crystal; space group; case; method; remark; result; experiment
CaScAu2Ga2; P-3m1; -; hybrid DFT (HSE06); -; mean atomic volume 20.4 A^3/atom; -
CaAuSi; P-6m2; -; DFT (PBEsol); doubtful: it relaxed to a cell whose proportions differ from the given one's by over 8%; "electronic density of states near the Fermi level (within about 0.2 eV) 0.421 states/eV per atom; ⟨v_F⟩ 6.453 10⁵ m/s; direction-averaged Drude plasma frequency 5.280 eV; in-plane Drude plasma frequency 4.621 eV; c-axis Drude plasma frequency 6.398 eV; ⟨ρλ⟩ (orientational average) 13.52 10⁻¹⁶ Ω m²"; -
ScTaO4; C2/m; -; hybrid DFT (HSE06); -; min. optical phonon freq. at Γ (imag. as negative) 73.10 cm-1; -
In4AsP3; Pm-3m; +2% uniaxial strain along [110]; hybrid DFT (HSE06); -; mean atomic volume 21.3 A^3/atom; -
BaTaNbO6; Cm; [001] axis strained uniaxially by -0.75%; RS-DDH; -; calculated E_g 6.01 eV; -
RbCl3; R-3m; -; DFT (r2SCAN); doubtful; hole effective mass (harmonic mean over directions) 2.366 m_e; -
K2BaCd2O4; C2/m; -; MACE-MPA-0+D3(BJ) (machine-learned potential); -; min. optical phonon freq. at Γ (imag. as negative) 68.60 cm-1; -
Ta2NbVS8; Pmm2; -; TM; doubtful: it includes the strain energy of another functional's geometry; formation energy -1.12 eV/atom; -
Sc2HfN; Immm; -; WC; doubtful: it includes the strain energy of another functional's geometry; formation energy -1.11 eV/atom; -
BaTl2Te4; Cccm; -; PET-OMAD-S (machine-learned potential); without LO-TO splitting; ω_max(Γ) 151 cm-1; -
Tl2SnZn2Te4; C2/m; -; DFT (r2SCAN); without LO-TO splitting; ω_max(Γ) 179 cm-1; -
ZrGeO4; Cmmm; biaxially strained by +1.6% in the (010) plane; hybrid DFT (HSE06); -; "distance from Ge to its farthest first-shell neighbor 1.969 Å; ε_⊥ (normal to the (010) plane) -0.313 %"; -
Cs2SeI4; I4/mmm; biaxially strained by -1.2% in the (001) plane; r²SCAN+D3(BJ); -; "average high-frequency dielectric constant 3.853; directionally averaged long-wavelength refractive index 1.963"; -
MgZnO2; I41/amd; at 2.5 GPa; DFT (r2SCAN); -; "lattice parameter along the a axis 4.209 Å; c lattice constant 8.475 Å; volumetric mass density 5.383 g cm⁻³; average nearest-neighbor distance 2.085 Å; shortest Mg–neighbor distance in the first coordination shell 2.079 Å; distance from Mg to its farthest first-shell neighbor 2.105 Å"; -
TiPt6Pd; P4/mmm; biaxially strained by +1% in the (001) plane; hybrid DFT (HSE06); -; calculated E_g 0.00 eV; -
Mg6Te5S; Pm; -; r²SCAN+D3(BJ); doubtful: it includes the strain energy of another functional's geometry; formation energy -1.12 eV/atom; -
InGaPSb; R3m; -; WC; -; calculated E_g 0.00 eV; -
cubic Hf3N4; I-43d; -1.5% uniaxial strain along [110]; DFT (r2SCAN); -; mean atomic volume 10.7 A^3/atom; unstrained Hf3N4 (I-43d): volume = 10.75 Å³/atom (diffraction)
In2Ga2Sb3As; P3m1; -; DFT (PBEsol); without LO-TO splitting; ω_max(Γ) 213 cm-1; -
GaAl6P3As4; C2/m; -; hybrid DFT (HSE06); -; formation energy -0.27 eV/atom; -
In2Ga2AlP5; Imm2; -; PET-OMAD-S (machine-learned potential); -; "G_VRH 36.10 GPa; polycrystalline Young's modulus (Hill) 93.00 GPa; ν (Hill average) 0.288; empirical Vickers hardness estimate 5.450 GPa; polycrystalline longitudinal elastic wave velocity v_l 5.420 km s⁻¹; S-wave velocity of the polycrystalline material 2.957 km s⁻¹"; -
Si2ZrTiO8; Imm2; -; hybrid DFT (HSE06); -; calculated E_g (direct) 3.692 eV; -
CaYRh2; Fm-3m; constrained to the CaYPt2 lattice; DFT (PBEsol); -; intrinsic resistivity at 300 K 4.4 μΩ-cm; -
CdZnSeTe; P3m1; -4.5% biaxial strain in the (0001) plane; hybrid DFT (HSE06); -; calculated E_g 0.81 eV; -
Cd3HgSe2Te2; P3m1; -; DFT (PBEsol); -; min. optical phonon freq. at Γ (imag. as negative) 19.88 cm-1; -
MgMn3STe3; C2; -; DFT (PBEsol); -; formation energy -0.27 eV/atom; -
Mn2FeGe; F-43m; -; hybrid DFT (HSE06); -; "electronic density of states near the Fermi level (within about 0.2 eV) 0.455 states/eV per atom; spin polarisation in the vicinity of the Fermi level -62.46 %; maximum site-projected spin moment 4.191 Bohr magnetons"; -
Mg2La3In; Cmmm; -; DFT (PBEsol); -; "min. optical phonon freq. at Γ (imag. as negative) 17.63 cm-1; electron-phonon coupling strength λ 0.884; mean free path of electrons at 300 K 2.123 nm"; -
CaCdO2; R-3m; -; PBE0; -; calculated E_g (direct) 4.518 eV; Cd0.5Ca0.5O (alloy, Fm-3m): optical gap = 2.83 eV
Tl2PtBr5F; I4mm; -; DFT (PBEsol); -; formation energy -0.85 eV/atom; -
Ba2SrCaS4; P2/m; [100] axis strained uniaxially by +2.25%; PET-OMAD-S (machine-learned potential); -; mean atomic volume 28.3 A^3/atom; -
Ag2HgGeS4; I-42m; biaxially strained by -3% in the (001) plane; DFT (PBEsol); -; "energy difference ΔE with respect to the unstrained lattice 7.023 meV per atom; avg. in-plane stress (+ = tension) -1.712 GPa"; -